At the PET-OMat-S (machine-learned potential) level, ordered Hf0.5Ti0.5C (R-3m, no. 166) (under biaxial strain of -1.5% in the (0001) plane) shows a mean atomic volume of 11.2 Å^3/atom.

According to MACE-MPA-0 (machine-learned potential), CuPt-ordered Ga2AsSb (R3m) (-3% uniaxial strain along [0001]) has a mean atomic volume of 26.3 Å^3/atom.

According to DFT (r2SCAN), VTi2WS8 (Cmm2, no. 35) has a mean atomic volume of 18.8 Å^3/atom.

Experimentally, ScN (Fm-3m) has a volume of 10.94 Å³/atom (diffraction). At the DFT-PBE level, B1 scandium nitride shows a mean atomic volume of 11.5 Å^3/atom.